PET-OMAD-S (machine-learned potential) predicts that niobium arsenide (NbAs) (No. 109) has an atomic volume of 17.2 Å³/atom. Measurements on it find a volume of 17.39 Å³/atom (diffraction).
MACE-MPA-0 (machine-learned potential) predicts that Ca3Ag3PAs2 (P-6) (+1.2% biaxial strain in the (0001) plane) has an atomic volume of 21.7 Å³/atom.